face-centered cubic Pt, uniaxially strained by +3% along [111], zero transverse strain by DFT (r2SCAN) -> electronic density of states near the Fermi level (within about 0.2 eV) 1.782 states/eV per atom, ⟨vF⟩ 4.186 10⁵ m/s, direction-averaged Drude plasma frequency 8.740 eV, Drude plasma frequency for light polarized in the basal plane 8.969 eV, bare c-axis plasma frequency ωp,c 8.262 eV, orientation-averaged ρλ product 3.718 10⁻¹⁶ Ω m² [measured: unstrained Pt (Fm-3m): plasma energy 5.15 eV (Drude fit by eye to infrared optical constants); unstrained Pt (fcc, Fm-3m): plasma energy 5.15 eV (optical)]